First-principles data

We ran r2SCAN on NbV2Pd9 (P4/mmm) and found that its volume is 14.9 Å³/atom. We ran r2SCAN on the scandium cobalt germanide ScCo₆Ge₆ (#44) and found that its volume is 12.9 Å³/atom. When Ag₃I₂Br₂ (#2) is calculated with r2SCAN+rVV10, the volume is 27.7 Å³/atom. We ran r2SCAN+U+rVV10 on the lithium vanadium chloride LiV₅Cl₁₂ (#12) and found that its volume is 21.3 Å³/atom. We ran r2SCAN on the Ni-Rh-Ir compound Ni₂RhIr (#25) and found that its volume is 12.4 Å³/atom. When the Y-Mg compound YMg₃ (#221) is calculated with r2SCAN, the volume is 25.4 Å³/atom. When the Ir-Pd-Sn compound IrPd₃Sn₄ (#6) is calculated with r2SCAN, the volume is 19.2 Å³/atom. We ran r2SCAN+rVV10 on the potassium terbium scandium sulfide K₃Tb₂ScS₆ (#12) and found that its volume is 24.7 Å³/atom. When the Ba-Rh-Pd compound Ba₁₂RhPd₆ (#148) is calculated with r2SCAN, the volume is 40.0 Å³/atom. When Y₄RhTe₂Se (#10) is calculated with r2SCAN+rVV10, the volume is 26.6 Å³/atom. When SrCaPbCl6 (P42nm) is calculated with r2SCAN+rVV10, the volume is 31.2 Å³/atom. When the Ti-Ga-Al compound Ti₉Ga₂Al (#123) is calculated with r2SCAN, the volume is 16.3 Å³/atom. We ran r2SCAN on the Nd-Ni-In compound Nd₄Ni₇In₈ (#65) and found that its volume is 19.9 Å³/atom. We ran r2SCAN on the palladium selenide Pd₃Se (#71) and found that its volume is 15.8 Å³/atom. We ran r2SCAN on the Pd-Pt-Ag compound Pd₄Pt₁₅Ag (#123) and found that its volume is 15.2 Å³/atom. When the yttrium cobalt nickel phosphide YCoNiP₂ (#119) is calculated with r2SCAN, the volume is 13.9 Å³/atom. When the V-Au compound V₂Au₃ (#129) is calculated with r2SCAN, the volume is 16.4 Å³/atom. We ran r2SCAN on YScCuZn (F-43m) and found that its volume is 19.8 Å³/atom. When the calcium tin tungsten oxide CaSnWO₆ (#163) is calculated with r2SCAN, the volume is 13.3 Å³/atom. When the sodium barium aluminum fluoride NaBaAlF₆ (#33) is calculated with r2SCAN, the volume is 13.8 Å³/atom. When NaBaAlF6 (Pna21) is measured, the volume is 13.93 Å³/atom (diffraction). When BaTe4Cl6 (P-1) is calculated with r2SCAN+rVV10, the volume is 33.2 Å³/atom. When Ba₅PI₅ (#12) is calculated with r2SCAN+rVV10, the volume is 43.5 Å³/atom. We ran r2SCAN on the titanium rhodium germanide TiRh₃Ge₂ (#194) and found that its volume is 14.5 Å³/atom. When CsKCaCl4 (I4mm) is calculated with r2SCAN+rVV10, the volume is 33.1 Å³/atom. We ran r2SCAN+U on the sodium iron chromium oxide NaFeCr₂O₈ (#12) and found that its volume is 13.4 Å³/atom. We ran r2SCAN on BiCoSe2 (R-3m) and found that its volume is 22.6 Å³/atom. We ran r2SCAN on BaPd6Ag6 (Immm) and found that its volume is 18.2 Å³/atom. We ran r2SCAN+rVV10 on the gallium chloride Ga₃Cl₇ (#33) and found that its volume is 26.4 Å³/atom. As measured, it has a volume of 27.80 Å³/atom (diffraction). We ran r2SCAN on TiW2Ru5B2 (P4/mbm) and found that its volume is 12.6 Å³/atom. When the Ca-Cu-Al compound CaCuAl₂ (#63) is calculated with r2SCAN, the volume is 19.2 Å³/atom. We ran r2SCAN+rVV10 on NaPaCl6 (R-3) and found that its volume is 28.0 Å³/atom. We ran r2SCAN on RbCeRuH6 (F-43m) and found that its volume is 12.4 Å³/atom.